{"compound": "BeZn4S4Te", "space_group": "R3m", "system": "-3.6% uniaxial strain along [11-20]", "method": "PET-MAD-S 1.6 (machine-learned potential)", "average volume per atom [Å³/atom]": 19.9}
{"compound": "N2O", "space_group": "Pnma", "system": "at 2 GPa", "method": "PET-OMAD-S+D3(BJ) (machine-learned potential)", "average volume per atom [Å³/atom]": 12.5}
{"compound": "Lu2S", "space_group": "P63mc", "method": "SevenNet-l3i5 (machine-learned potential)", "B0 [GPa]": 68}
{"compound": "ZnGeN2", "space_group": "I-42d", "observed": "ZnGeN2 (Pna21): volume = 11.40 Å³/atom (diffraction)", "method": "BEEF-vdW", "average volume per atom [Å³/atom]": 11.9}
{"compound": "Sc4HfTiIr6", "space_group": "C2/m", "method": "GGA-PBEsol", "B0 [GPa]": 195}
{"compound": "Mg2YIn5O2", "space_group": "I4/mmm", "method": "r²SCAN", "average volume per atom [Å³/atom]": 22.7}
{"compound": "cubic Li3Sb", "observed": "Li3Sb (Fm-3m): smallest direct gap = 3.1 eV (film, optical)", "method": "HSE", "calculated smallest valence-to-conduction band gap at the same k-point [eV]": 3.136}
{"compound": "ZrNb2C", "space_group": "Cmmm", "method": "HSE", "mean density of states in a window of roughly ±0.2 eV centred on EF [states/eV per atom]": 0.393, "⟨vF⟩ [10⁵ m/s]": 4.436}